Calculated properties

SSeV, 2D sheet by PBE => electron affinity 5.6 eV
Br₂Cu₃O₄Sr₂ [I4/mmm], -0.5% [001] uniaxial strain by SevenNet-l3i5 (machine-learned potential) => strain energy 0.049 meV atom⁻¹, uniaxial stress (+ tensile, − compressive) -0.166 GPa
C₄Co₄SrY [F222], under biaxial strain of -1% in the (001) plane by PBEsol => V/N 11 A^3/atom
Li₂NbO₆V [R3̄] by MACE-MPA-0+D3(BJ) (machine-learned potential) => lowest zone-center optical phonon frequency (negative if imaginary) -209.3 1/cm
LaReZn2 [P4/mmm] by PBEsol => V/N 18 A^3/atom
I₄Zr [P4̄3m], under biaxial strain of +1% in the (001) plane by LDA => V/N 42 A^3/atom
tetragonal BaO₃Ti by PBE => calculated band-gap energy 1.8 eV; vs experiment: band gap = 3.2 eV
gray antimony (Sb), -1.5% (0001) biaxial strain, out-of-plane dimension fixed by PBE => strain energy 5.267 meV atom⁻¹, average of the two in-plane principal stresses (tension taken as positive) -1.724 GPa
alpha-quartz O₂Si by HSE06@PBE => calculated band-gap energy 7.7 eV; vs experiment: band gap = 8.9 eV (α-quartz)
Mg₅O₆Zn [P3̄m1] by SevenNet-0 (machine-learned potential) => ΔHf -2.5 eV atom⁻¹
cubic BaO₃Zr [Pm3̄m], starting from the Amm2 structure by rigid-ion Morse (force field) => K0 180 GPa
Al₂AsIn₂N₃ [Cm], +1.2% [010] uniaxial strain by PBEsol => strain energy 0.846 meV atom⁻¹, uniaxial stress (+ tensile, − compressive) 1.628 GPa
GeO₄Sn [Cmmm] by GW (G₀W₀@PBEsol) => calculated band-gap energy 2.1 eV
Bi₂GaSbTe₆ [Cm], under biaxial strain of -1.5% in the (100) plane by rev-vdW-DF2 => V/N 32 A^3/atom
GaN₄ScY₂ [R3m] by PET-OMat-S+D3(BJ) (machine-learned potential) => lowest zone-center optical phonon frequency (negative if imaginary) 75.26 1/cm
FeI₂, 2D sheet, under an in-plane biaxial strain of +1% by HSE06 (remark: not the ground state; doubtful: the run may have ended in a false, metastable or unconverged electronic or spin state) => maximum spin magnetic moment on a single atom 3.586 μB
AlN₆Sc₂Y₃ [P2/m] by PET-OMat-S (machine-learned potential) => V/N 13 A^3/atom
HfPtSe4 [C2/m], +3.6% biaxial strain in the (100) plane, other dimensions held by PBE+D3(BJ) (remark: doubtful) => density of states within about 0.2 eV of the Fermi energy 0.107 states/eV per atom
AlAsBN [P6̄m2], lattice parameters set to AlBNP values by PBE+D3(BJ) => G_Hill 40.23 GPa, E_VRH 107.9 GPa, elastic constant C11 499.6 GPa, elastic constant C12 239.6 GPa, elastic constant C13 14.84 GPa
C₄Hf₅V [P3̄m1] by PET-OMat-S (machine-learned potential) (remark: without LO-TO splitting) => highest optical phonon frequency at Γ 636 1/cm
SnGeTe2 [R-3m], -1% biaxial strain in the (11-20) plane by PBEsol => V/N 28 A^3/atom
NaBr2F [P4/mmm] by LDA (remark: doubtful: the cell is unstable against strain in DFT) => elastic constant C11 66.52 GPa, elastic constant C12 0.18 GPa, elastic constant C13 9.69 GPa, elastic constant C33 141.4 GPa, elastic constant C44 -9.04 GPa
AlAsInN [Pmm2], under biaxial strain of +0.75% in the (001) plane by PBE => longest Al bond length in the first coordination shell 1.909 angstrom, (001) out-of-plane strain -0.779 %
BaZrAl8 [C2/m], +3.6% uniaxial strain along [010], other dimensions held by r²SCAN => calculated band-gap energy 0.0 eV